PET-OMat-S+D3(BJ) (machine-learned potential) run on AlMgSe₂I (P2/m, #10) finished: mean atomic volume = 27 Å^3/atom
PBE run on ZrHfSi₄ (Pmma, #51), (010)-plane biaxial strain: -0.5% finished: mean atomic volume = 16 Å^3/atom
GW (G0W0 from PBE) run on Mg₄Se₃S (Pm-3m, #221), under +2.4% shear between [001] and [110] finished: calculated lowest direct band-gap energy E_dir = 2.855 eV
PBE+D3(BJ) run on 1T-MnO2 (P-3m1) finished: magnetic moment = 1.0 μ_B/atom
PBEsol run on CdCsBr₃ (P6₃/mmc, #194), +0.5% axial strain in the [0001] direction finished: average transverse strain = -0.083 %
RPBE run on WZrGe (Ima2, #46) finished: ΔH_f = -0.1 eV per atom
r2SCAN run on CrTiN₂ (P-6m2, #187), under 4 GPa pressure finished: mean atomic volume = 9 Å^3/atom
PBEsol run on CuPt-ordered In2SbAs (R3m), -1.2% biaxial strain in the (0001) plane finished: perpendicular strain ε_⊥ along the (0001) normal = 0.758 %
PBEsol+D3(BJ) run on AlGa₅P₆ (C222, #21), (001)-plane biaxial strain: +1.2% finished: mean atomic volume = 20 Å^3/atom
MACE-MPA-0 (machine-learned potential) run on In2B5AlN8 (P3m1), +2% biaxial strain in the (0001) plane finished: mean atomic volume = 9 Å^3/atom
PBE run on La (Im-3m, #229) finished: mean density of states in a window of roughly ±0.2 eV centred on E_F = 2.924 states/eV per atom, avg. Fermi velocity v_F = 2.865 10⁵ m/s, energy relative to hcp = 102.1 meV/atom
PET-MAD-S 1.6 (machine-learned potential) run on hexagonal MoP, (0001)-plane biaxial strain: -0.8% (remark: without LO-TO splitting) finished: maximum zone-center phonon frequency (no LO-TO splitting) = 371 cm⁻¹ [experiment: unstrained MoP (P-6m2): highest zone-centre phonon 409 cm⁻¹ (single crystal, Raman at room temperature)]
PBEsol run on AlW3 (R-3m) finished: ΔH_f = 0.2 eV per atom
MACE-MPA-0 (machine-learned potential) run on CuCo3PtNi3 (P-4m2) (remark: without LO-TO splitting) finished: maximum zone-center phonon frequency (no LO-TO splitting) = 246 cm⁻¹
SevenNet-l3i5 (machine-learned potential) run on Pt₅Pd (P-6m2, #187) finished: bulk modulus K = 215 GPa
PBEsol run on NbZrPb₂O₆ (P4/mmm, #123), +2% axial strain in the [001] direction finished: unit cell dimension a = 4.067 Å, c-axis length = 8.328 Å, density = 8.373 g/cm3, mean NN distance = 2.199 Å, minimum first-shell distance around O = 2.022 Å, d_max from O to its first coordination shell = 2.142 Å